[r²SCANh] Mg₈Hg₃GeS₁₂ [P1]: mean atomic volume = 23.7 A^3/atom
[DFT (r2SCAN)] MgPdSi [P6₃/mmc]: mean atomic volume = 15.9 A^3/atom
[DFT (r2SCAN)] Ta₄Ni₂C [Fd-3m]: mean atomic volume = 14.0 A^3/atom
[r²SCANh] TlBi₃Si₆O₁₈ [P3], non-spin-polarized: mean atomic volume = 13.5 A^3/atom
[DFT (r2SCAN)] β-NaVO3 [Pnma]: mean atomic volume = 13.6 A^3/atom [observed: volume = 13.85 Å³/atom (diffraction)]
[hybrid DFT (HSE06)] ZrCuSiAs-type LaZnAsO [P4/nmm]: mean atomic volume = 19.1 A^3/atom
[DFT (r2SCAN)] Zr4FeZn3 [P4/mmm]: mean atomic volume = 17.9 A^3/atom
[DFT (r2SCAN)] NbCoSi [Pnma]: mean atomic volume = 13.2 A^3/atom
[DFT (r2SCAN)] Cu₂ZnS₃ [P6₃/mmc], non-spin-polarized: mean atomic volume = 17.6 A^3/atom
[DFT (r2SCAN)] Ca₃CePt₄ [I4/mmm]: mean atomic volume = 21.5 A^3/atom
[r²SCAN+rVV10] K₂UTeO₇ [P2₁/c]: mean atomic volume = 15.3 A^3/atom
[DFT (r2SCAN)] ZnAlPS [Pca21]: mean atomic volume = 20.0 A^3/atom